Simulation summary

Crystal  Space group  System  Functional  Remark  top zone-centre optical mode [cm⁻¹]  measured
LiAlH4  #88  -  PBEsol  without LO-TO splitting  1715  LiAlH4 (P21/c): highest zone-centre phonon = 1837 cm⁻¹ (Raman)
AsI3  #148  -  SevenNet-0+D3(BJ) (machine-learned potential)  without LO-TO splitting  184  highest zone-centre phonon = 216 cm⁻¹ (solid-state vibrational spectra)
LuAl3O6  R3  -  PBEsol  without LO-TO splitting  730  -
B2 OsSi  -  strained +4.5% in shear between [110] and [001]  PBE  without LO-TO splitting  291  -
CuAu-ordered GaAlN2  P-4m2  -  vdW-DF  without LO-TO splitting  662  -
WSTe  #160  -  PBE+D3(BJ)  without LO-TO splitting  393  -
ordered Sc0.75Al0.25N  #12  -  PET-OMat-S (machine-learned potential)  without LO-TO splitting  657  -
NbTi3Si8  Pmm2  -  PET-OMAD-S (machine-learned potential)  without LO-TO splitting  456  -
TaHf2C3  #164  -  PET-MAD-S 1.6 (machine-learned potential)  without LO-TO splitting  630  -
Sn2Pb3Ge5  #119  -  PET-OMat-S (machine-learned potential)  without LO-TO splitting  200  -
GaInO3  #194  -  MACE-MPA-0 (machine-learned potential)  without LO-TO splitting  615  -
AlBP2  #115  -  PBE  without LO-TO splitting  656  -